Simulation summary

| Compound | Space group | Method | Result | expt. |
|---|---|---|---|---|
| ZrCrSi2 | Pbam | r2SCAN | theoretical band gap 0.00 eV | - |
| Hg3BeSe4 | I-42m | HSE06 | theoretical least direct gap 0.80 eV; theoretical band gap with spin-orbit coupling 0.68 eV; theoretical least direct gap with spin-orbit coupling 0.68 eV | - |
| C8H6N2O4 | C2221 | r2SCAN+rVV10 | volume 9.3 Å³/atom | volume 9.83 Å³/atom (294 K, diffraction) |
| monoclinic KOsCl₆ | C2/c | r2SCAN+rVV10 | hole mass (at 22° from the normal to the bc plane) 2.9 m_e; hole mass (along b) 5.6 m_e; hole mass (at 18° from [10−1]) 7.5 m_e | - |